Simulation summary

Within PBEsol, NaLiTiTeO₆ (R3, rhombohedral) is found to have an average volume per atom of 11.9 A^3/atom.
Cu₂HgGeS₄ (Ama2, orthorhombic) was studied in HSE06, where its average DOS within approximately ±0.4 eV of the Fermi level equals 0.198 states/eV per atom.
Y6ScInN8 (P2/m) (-1% biaxial strain in the (100) plane) was studied in r²SCAN, where its longest Sc bond length in the first coordination shell equals 2.371 angstrom and its out-of-plane strain normal to (100) equals 0.655 %.
Within HSE06, SrHfO₃ (Cmcm, orthorhombic) (+2% [100] uniaxial strain) is found to have a longest O bond length in the first coordination shell of 2.077 angstrom and a mean transverse strain ε_trans of -0.391 %.
Within BEEF-vdW, RaPdCl6 (R-3m) is found to have an average volume per atom of 28.8 A^3/atom.
Within HSE06, Co2Ir4GaAl (P4/mmm) is found to have an average volume per atom of 13.4 A^3/atom.
Within LDA, MoFeIr₂ (Pmmm, orthorhombic) (at the lattice parameters of CrFeIr₂) is found to have an average DOS within approximately ±0.2 eV of the Fermi level of 0.863 states/eV per atom, a mean Fermi speed of 3.677 10⁵ m/s, a spin polarization near the Fermi level of -1.89 % and a largest on-site spin moment of 2.105 Bohr magnetons.
Within PBEsol, HgSiSe (P3m1, trigonal) (2 GPa) is found to have an average volume per atom of 20.7 A^3/atom.
Within PET-MAD-S 1.6 (machine-learned potential), K₃Ca₂F₇ (I4/mmm, tetragonal) is found to have an average volume per atom of 17.8 A^3/atom.
As measured, NaCrSe2 (R-3m) at ambient pressure has a saturation moment per atom of 0.75 μB (single crystal, in a saturating field, 2 K, SQUID magnetometry). Within PBEsol, NaCrSe₂ (P3̄m1, trigonal) (1.5 GPa) is found to have a magnetic moment of 0.75 μB/atom.
Within LAK, Sr3AsClBr2 (P4/mmm) (+1% biaxial strain in the (001) plane) is found to have an electron effective mass m* of 0.43 m_0.
Within HSE06, TlNiGaF₆ (P312, trigonal) is found to have a computed energy gap of 5.64 eV.
Within PBEsol, Mo2WPt6Cu3 (Cmmm) (+1% biaxial strain in the (001) plane) is found to have a computed energy gap of 0.00 eV.
SrCaMgAl7 (P-4m2) was studied in PBEsol, where its average volume per atom equals 21.9 A^3/atom.
Zn₂SnHfO₆ (R3, rhombohedral) was studied in HSE06@PBE, where its computed energy gap equals 4.56 eV.
Within GW (G0W0 from r²SCAN), PdSiSe3 (C2/m) is found to have a computed energy gap of 2.01 eV.
Within PBEsol, Ba₂FePtO₆ (Fm3̄m, cubic) is found to have an average DOS within approximately ±0.2 eV of the Fermi level of 0.460 states/eV per atom, a spin polarization near the Fermi level of -12.65 % and a largest on-site spin moment of 3.397 Bohr magnetons.
RhCu₇ (Fm3̄m, cubic) was studied in r²SCAN+rVV10, where its ΔH_f equals 0.01 eV atom⁻¹.
Experimentally, AgAlO2 (Pna21) has a = 5.431, b = 6.98, c = 5.375 Å (diffraction, on the paper's own axes). Within r²SCAN, orthorhombic AgAlO₂ (+1% isotropic strain within the (001) plane) is found to have a unit cell dimension a of 5.446 angstrom, a b-axis lattice constant of 7.038 angstrom, a c of 5.358 angstrom, a density of 5.397 g/cm³, an average nearest-neighbor distance of 1.909 angstrom and a minimum first-shell coordination distance d_min of O of 1.756 angstrom.
Within PBEsol+DMFT, Au₃NbTe₄ (P4̄2m, tetragonal) is found to have a long-time d-shell moment in the paramagnet (maximum over sites) of 0.030 Bohr magnetons, a largest instantaneous d-shell magnetic moment of 1.761 Bohr magnetons and a quasi-particle mass in units of the bare band mass of 1.051.
Within LDA, Co₃Zn₂Pb (P3̄m1, trigonal) is found to have an average DOS within approximately ±0.2 eV of the Fermi level of 0.533 states/eV per atom.
HfW₃Se₅Te₃ (P3m1, trigonal) was studied in r²SCAN+rVV10, where its average DOS within approximately ±0.4 eV of the Fermi level equals 0.447 states/eV per atom.
La₄PtPS₂ (P2/m, monoclinic) was studied in r²SCAN+D3(BJ) (remark: doubtful: it includes the strain energy of another functional's geometry), where its ΔH_f equals -1.99 eV atom⁻¹.
PbC₂O₄ (C2/c, monoclinic) (+0.8% isotropic strain within the (010) plane) was studied in r²SCAN+rVV10, where its unit cell dimension a equals 10.55 angstrom, its b-axis lattice constant equals 5.264 angstrom, its c equals 7.766 angstrom, its density equals 5.405 g/cm³, its average nearest-neighbor distance equals 1.427 angstrom and its minimum first-shell coordination distance d_min of O equals 1.255 angstrom.